Simulation summary

When Heusler Pd₂MnIn is calculated with r2SCAN, the largest atomic moment is 4.22 μB, the magnetisation is 0.80 T and the size of the spin polarisation at Fermi level is 18 %. Measurements on it find an ordered moment of 4.3 μB (cubic, for Mn, 4.2 K).
We ran r2SCAN on a (1 0 3) slab of ThCo₂Si₂ (I4/mmm) (remark: on (103), nearest to Co) and found that its energy of CH4's fragments side by side in r2SCAN is 0.78 eV.
When GaAcO₃ (R3̄c) is calculated with r2SCAN, the net moment is 0.00 μB/atom.
When cubic triuranium silicide is calculated with PBE, the energy of formation is -0.23 eV/atom. In experiments on U3Si (I4/mcm), the formation enthalpy is -100 kJ/mol (fluorine bomb calorimetry).
We ran r2SCAN on LaMgAlS4 (I222) and found that its energy of formation is -1.76 eV/atom.
When K₂SiF₆ (potassium fluorosilicate) (P3̄m1) is calculated with r2SCAN, the net moment is 0.00 μB/atom.
We ran r2SCAN on SrB₂O₄ (strontium metaborate) (Pbcn) and found that its net moment is 0.00 μB/atom.
When BaLa2MgO5 (I4/mcm) (ion: Cu, by: interstitial, directions: 1) is calculated with r2SCAN (on a learned potential's structures, which DFT didn't relax again where its forces were small, with any size correction from that potential's own relaxations), the migration barrier for interstitial Cu is 1.80 eV.
We ran evGW0 on rock-salt CaS (Fm-3m) and found that its calculated band gap is 4.75 eV. In experiments on it, the band gap is 4.43 eV (NaCl type, single crystal, 2 K, indirect, X conduction band to Gamma valence band).
We ran HSE06+D3 on LuOAt (C2/m) and found that its calculated band gap is 3.31 eV.
We ran r2SCAN on a (0 1 0) slab of ScNiGa₂ (Cmcm) and found that its barrier to splitting gaseous NH3 in r2SCAN is 0.00 eV, its barrier to splitting adsorbed NH3 in r2SCAN is 0.97 eV, its transition-state energy for splitting NH3 in r2SCAN is -0.16 eV, its adsorption energy of whole NH3 in r2SCAN is -1.13 eV and its energy of NH3's fragments side by side in r2SCAN is -1.16 eV.
We ran HSE06 on CaAs₂O₆ (P3̄1m) and found that its calculated band gap is 5.78 eV.